Simulation summary

K4ZnAs2 (R-3m) by r²SCAN (remark: doubtful) → directionally averaged hole effective mass (harmonic mean) 2.287 mₑ
hcp technetium (P6_3/mmc) by PBEsol → electronic DOS in a window of about ±0.2 eV centered on the Fermi energy 0.970 states/eV per atom, average band velocity magnitude at E_F 5.174 10⁵ m/s, arithmetic mean of the Voigt and Reuss shear moduli 153.9 GPa, Young's modulus E in the Hill approximation 399.5 GPa, elastic stiffness coefficient c11 534.6 GPa, elastic stiffness coefficient c12 245.9 GPa; vs experiment: shear modulus = 124 GPa (hcp, polycrystal, 78 K), Young's modulus = 318 GPa (hcp, polycrystal, 298 K)
ZrTi2TaN4 (P4mm) by MACE-MPA-0 (machine-learned potential) → elastic stiffness coefficient c44 78.19 GPa, Poisson's ratio from the Hill-averaged bulk and shear moduli 0.316, longitudinal sound velocity v_l (polycrystalline) 7.074 km s⁻¹, isotropic aggregate V_S 3.671 km s⁻¹, Debye temperature from elastic constants 555.2 K
sodium bismuth sulfide (R-3m) by PBEsol → bulk modulus B_0 44 GPa
cubic boron phosphide by LDA → calculated energy band gap 1.17 eV; vs experiment: band gap = 2.0 eV (298 K)
zinc tin phosphide (I-42d), on the lattice of ZnSnAs2 by PBE → bulk modulus B_0 35 GPa; vs experiment: unstrained ZnSnP2 (chalcopyrite, I-42d): bulk modulus = 69.4 GPa (298 K)
potassium hexachlorotungstate(IV) (Fm-3m) by LDA → calculated energy band gap 0.00 eV
cristobalite-type boron arsenate by PBEsol → elastic stiffness coefficient c33 106.2 GPa, elastic stiffness coefficient c44 49.12 GPa, Poisson's ratio from the Hill-averaged bulk and shear moduli 0.189, longitudinal sound velocity v_l (polycrystalline) 5.470 km s⁻¹, isotropic aggregate V_S 3.389 km s⁻¹, Debye temperature from elastic constants 491.3 K
α-Mg3Bi2 (P-3m1) by PBEsol → bulk modulus B_0 40 GPa; vs experiment: bulk modulus = 37 GPa (trigonal CaAl2Si2-type, 300 K, equation of state fit to powder XRD)
Al (Fm-3m), +1% uniaxial strain along [110] by PBEsol → ρ_calc 2.754 g cm⁻³, average nearest-neighbour interatomic distance 2.828 Å, shortest Al–neighbor distance in the first coordination shell 2.828 Å, largest Al–ligand distance in the first coordination shell 2.867 Å, average transverse strain -0.223 %; vs experiment: unstrained Al (fcc, Fm-3m): density = 2.7 g/cm³
NaAlSi (P4/nmm), +2% biaxial strain in the (001) plane, other dimensions held by SevenNet-0 (machine-learned potential) → strain-induced change in total energy 4.163 meV per atom, average in-plane normal stress (+ tensile, − compressive) 1.512 GPa
cesium hexachlorogermanate (Fm-3m) by PBEsol → V/N 29.5 Å³/atom; vs experiment: volume = 29.56 Å³/atom (diffraction)
Sn2Cu (P-3m1) by PBEsol → formation enthalpy 0.07 eV/atom
CaGe (Cmcm) by PBEsol → electronic DOS in a window of about ±0.2 eV centered on the Fermi energy 0.438 states/eV per atom, average band velocity magnitude at E_F 4.244 10⁵ m/s, arithmetic mean of the Voigt and Reuss shear moduli 36.79 GPa, Young's modulus E in the Hill approximation 88.96 GPa, Poisson's ratio from the Hill-averaged bulk and shear moduli 0.209, longitudinal sound velocity v_l (polycrystalline) 5.068 km s⁻¹
KLiTe (P4/nmm), at 4 GPa by vdW-DF-C09 → electron band mass 0.37 mₑ
marcasite iron(II) disulfide, at 15 GPa by PBEsol → lattice constant a 4.254 Å, b-axis length 5.221 Å, c-axis length 3.268 Å, ρ_calc 5.489 g cm⁻³, average nearest-neighbour interatomic distance 2.142 Å, shortest Fe–neighbor distance in the first coordination shell 2.142 Å; vs experiment: FeS2 (marcasite, Pnnm): a = 4.447, b = 5.429, c = 3.385 Å (single crystal, 160 K, Pnnm setting, single-crystal X-ray diffraction, on the paper's own axes); FeS2 (marcasite, Pnnm) at ambient pressure: density = 4.89 g/cm³ (specific gravity)
ordered Sc0.5In0.5N (P4/nmm) by PBEsol → lowest Γ-point phonon frequency excluding acoustic modes (imaginary reported as negative) 114.1 cm^-1, lattice thermal conductivity (κ_xx + κ_yy + κ_zz)/3 at room temperature 12.82 W m⁻¹ K⁻¹, κ_lat ⊥ c at room temperature 14.50 W m⁻¹ K⁻¹, lattice contribution to the c-axis thermal conductivity at room temperature 9.469 W m⁻¹ K⁻¹, mean phonon thermal conductivity κ_ph at room temperature, excluding phonon-isotope scattering 12.83 W m⁻¹ K⁻¹
antifluorite beryllium carbide, +3% biaxial strain in the (001) plane by MS2 → calculated energy band gap 0.96 eV
B2 TiRu (Pm-3m), +1% biaxial strain in the (001) plane, other dimensions held by PBEsol → electronic DOS in a window of about ±0.2 eV centered on the Fermi energy 0.269 states/eV per atom, average band velocity magnitude at E_F 6.460 10⁵ m/s, intraband plasma frequency ω_p (isotropic average) 4.831 eV, bare in-plane plasma frequency ω_p,ab 4.826 eV, unscreened plasma frequency along c 4.842 eV, direction-averaged resistivity scaling figure of merit (ρ_0λ) 15.06 10⁻¹⁶ Ω m²
HfZn3 (Fm-3m) by RPBE → V/N 16.8 Å³/atom
KTO (Pm-3m) by PBEsol (remark: without LO-TO splitting) → top zone-centre optical mode 533 cm^-1; vs experiment: highest zone-centre phonon = 546 cm⁻¹ (single crystal, 300 K, hyper-Raman scattering)
WMo2 (I4/mmm) by PBEsol → lattice constant a 3.137 Å, c-axis length 9.418 Å, ρ_calc 13.47 g cm⁻³, average nearest-neighbour interatomic distance 2.717 Å
zinc-blende CdTe (F-43m) by WC → calculated energy band gap 0.61 eV; vs experiment: band gap = 1.5 eV (zinc blende)
NbRuSb (F-43m), on the lattice of NbFeSb by PBEsol → average nearest-neighbour interatomic distance 2.549 Å, average distance from the Ru site to its 8 nearest neighbors 2.549 Å